Simulation summary

compound & space group & case & method & remark & result & observed \\
\hline
ordered GaInTe$_{2.5}$Se$_{0.5}$ & P1, no. 1 & - & r2SCAN & - & enthalpy of formation -0.46 eV atom⁻¹ & - \\
Li$_{6}$PO$_{5}$Br & F$\bar{4}$3m, no. 216 & +0.5% (001) biaxial strain & SevenNet-0 (machine-learned potential) & - & E$_{strained}$ − E$_{unstrained}$ 0.180 meV/atom; ⟨σ$_{∥}$⟩ (tension positive) 0.502 GPa & - \\
Mg5ZnSe3Te3 & P3m1 & -0.75% biaxial strain in the (11-20) plane & r2SCAN & - & m$_{e}$* 0.20 m_0 & - \\
Sn$_{4}$Ag$_{3}$AuBa$_{2}$ & P$\bar{4}$m2, no. 115 & - & revTPSS & - & DOS near E$_{F}$ (about ±0.2 eV) 0.525 states/eV per atom & - \\
SnCdS & P3m1, no. 156 & - & PBEsol+D3(BJ) & - & computed VBM–CBM gap 0.00 eV & - \\
α-nitrogen (N) & - & -1.2% [110] uniaxial strain & rev-vdW-DF2 & doubtful & directional harmonic mean hole mass ⟨1/m$_{h}$*⟩⁻¹ 7.152 m_0 & - \\
cubic perovskite BaMoO3 & Pm-3m & - & WC & - & enthalpy of formation -2.51 eV atom⁻¹ & formation enthalpy -1228 kJ/mol, or -2.546 eV/atom (cubic perovskite, powder, 298.15 K, oxygen bomb calorimetry) \\
Zr$_{3}$O & P6$_{3}$22, no. 182 & (0001) in-plane biaxial strain of +1%, no out-of-plane cell relaxation & r2SCAN & - & DOS near E$_{F}$ (about ±0.2 eV) 0.647 states/eV per atom; E$_{strained}$ − E$_{unstrained}$ 3.486 meV/atom; ⟨σ$_{∥}$⟩ (tension positive) 3.146 GPa & - \\